DFT results

Compound & Symmetry & System & Functional & Remark & Result & expt. \\
\hline
BaFe2Te3 & Cmcm & - & PET-OMat-S (machine-learned potential) & without LO-TO splitting & highest optical phonon frequency at Γ 237 cm-1 & - \\
tetragonal AlCuPt₂ & No. 123 & +3.6% strain applied along the [001] axis & MACE-MPA-0 (machine-learned potential) & without LO-TO splitting & highest optical phonon frequency at Γ 233 cm-1 & - \\
tetragonal In₂PSb & No. 115 & - & GGA-PBE & doubtful & C44 30.02 GPa; Poisson's ratio from the Hill-averaged bulk and shear moduli 0.297; Vickers hardness (empirical model) 3.339 GPa; polycrystalline P-wave velocity 3.862 km s⁻¹; polycrystalline transverse sound velocity 2.076 km s⁻¹; θD from the mean sound velocity 219.8 K & - \\
orthorhombic Sn₃GeSi₂N₈ & No. 44 & ε_biax = -1.6% in the (010) plane & GGA-PBEsol & - & hole effective mass (harmonic mean over directions) 0.807 mₑ; elastic strain energy 8.937 meV per atom; mean in-plane normal stress in the tension-positive convention -7.967 GPa & - \\
rhombohedral Hf₂NO & No. 166 & - & GGA-PBE & - & cell volume per atom 11.8 Å³/atom & - \\
tetragonal NbP (niobium monophosphide) & No. 109 & - & SevenNet-0 (machine-learned potential) & - & GH 68.67 GPa; modulus of elasticity (Hill average) 182.7 GPa; C11 290.6 GPa; C12 158.6 GPa; C13 127.0 GPa; C33 229.3 GPa & C11 350 GPa (tetragonal non-centrosymmetric, single crystal, 77 K, ultrasound pulse-echo), C33 280 GPa (tetragonal, 1.8 K, ultrasound pulse-echo with density) \\
monoclinic WZrMoHfO₈ & No. 3 & - & LDA & - & electronic density of states near the Fermi level (within about 0.4 eV) 0.448 states/eV per atom; near-EF spin polarization 7.64 %; largest local magnetic moment (spin contribution) 1.874 Bohr magnetons & - \\
cubic GaCo₄AuS₈ & No. 216 & pressurized to 4 GPa & GGA-PBE & - & length of lattice vector a 9.585 Å; crystallographic density Dx 5.725 g/cm^3; average nearest-neighbor distance 2.250 Å; shortest center-to-vertex distance in the Au coordination polyhedron 2.385 Å; longest Au–X distance (X = first-shell neighbor) 2.385 Å; dilatation ΔV/V -3.331 % & - \\
orthorhombic MoW₂TaS₈ & No. 25 & +0.8% strain applied along the [100] axis & PBE+D3(BJ) & - & cell volume per atom 17.7 Å³/atom & - \\
rhombohedral Sb₁₆Te₃ & No. 166 & ε_biax = +2% in the (0001) plane & PBE+D3(BJ) & - & length of lattice vector a 4.404 Å; lattice parameter c 104.3 Å; crystallographic density Dx 6.627 g/cm^3; average nearest-neighbor distance 2.984 Å; shortest center-to-vertex distance in the Te coordination polyhedron 3.036 Å; longest Te–X distance (X = first-shell neighbor) 3.165 Å & unstrained Sb16Te3 (R-3m): a = 4.282, c = 108.702 Å (powder, 90 K, diffraction) \\
trigonal InAl₃N₂As₂ & No. 156 & P3m1 ordered phase, 6% dissimilar pairs & r²SCAN & doubtful: it includes the strain energy of another functional's geometry & relative energy vs. the P3m1 ordering with 22% heteroatomic pairs 55.51 meV per atom & - \\
rhombohedral VLi₃Te₃S & No. 160 & - & GGA-PBE & - & electron effective mass 1.94 mₑ & - \\
tetragonal GaInMn₆C₂ & No. 123 & ε_biax = +3% in the (001) plane & GGA-PBE & - & magnetic moment 1.20 μB per atom & - \\
NaMnP & P4/nmm & -1% biaxial strain in the (100) plane & SevenNet-0 (machine-learned potential) & - & cell volume per atom 16.8 Å³/atom & - \\
tetragonal GeSc₂Te₄ & No. 119 & - & GGA-PBE & - & E_f -0.82 eV atom⁻¹ & - \\
monoclinic Al₆NbTa & No. 12 & +2.4% strain applied along the [001] axis & r²SCAN & - & length of lattice vector a 14.29 Å; length of lattice vector b 3.814 Å; lattice parameter c 9.580 Å; crystallographic density Dx 5.681 g/cm^3; average nearest-neighbor distance 2.704 Å; shortest center-to-vertex distance in the Ta coordination polyhedron 2.710 Å & - \\